NaBa4B10O18ClF2 (P21/c): theory against experiment

Volume
- measured: 12.23 Å³/atom (296 K, diffraction)
- calculated, r2SCAN meta-GGA: 12.3 Å³/atom